First-principles data

According to DFT-r2SCAN, silver gallium sulfide (space group R3m) (remark: without LO-TO splitting) has a highest Γ-point phonon frequency of 371 cm^-1. In experiments on AgGaS2 (I-42d), the highest zone-centre phonon is 368.3 cm⁻¹ (E(TO) mode).
At the DFT-r2SCAN level, In3S2 (space group R-3m) shows a density of electronic states g(E) within roughly 0.2 eV on either side of the Fermi level of 0.158 states/eV per atom.
According to DFT-r2SCAN, Ca$_{4}$CoCuAg$_{2}$N$_{2}$ (space group I4/mmm) has a density of electronic states g(E) within roughly 0.2 eV on either side of the Fermi level of 0.403 states/eV per atom, a spin polarisation in the vicinity of the Fermi level of -21.99 % and a largest atomic spin magnetic moment of 1.608 μB.
At the BLYP level, Ni$_{3}$Pd (space group I4/mmm) shows a density of electronic states g(E) within roughly 0.2 eV on either side of the Fermi level of 1.637 states/eV per atom, an average v$_{F}$ of 2.443 10⁵ m/s, a spin polarisation in the vicinity of the Fermi level of -80.27 % and a largest atomic spin magnetic moment of 0.738 μB.
According to PBEsol+DMFT, Hf$_{4}$PdPt$_{3}$Ge$_{4}$ (space group P$\bar{4}$3m) has a calculated bandgap of 0.8 eV.
According to DFT-PBEsol, cristobalite-type boron arsenate (under biaxial strain of +2.4% in the (110) plane, other dimensions fixed) (remark: without LO-TO splitting) has a highest Γ-point phonon frequency of 940 cm^-1.
At the DFT-r2SCAN level, Fr$_{2}$CuAgTiS$_{4}$ (space group C222) (+1% axial strain in the [010] direction) shows a V/N of 28 Å³/atom.
According to HISS+SOC, Cd$_{3}$HgZn$_{2}$Te$_{6}$ (space group P3m1) has a CBM effective mass of 0.09 m_e.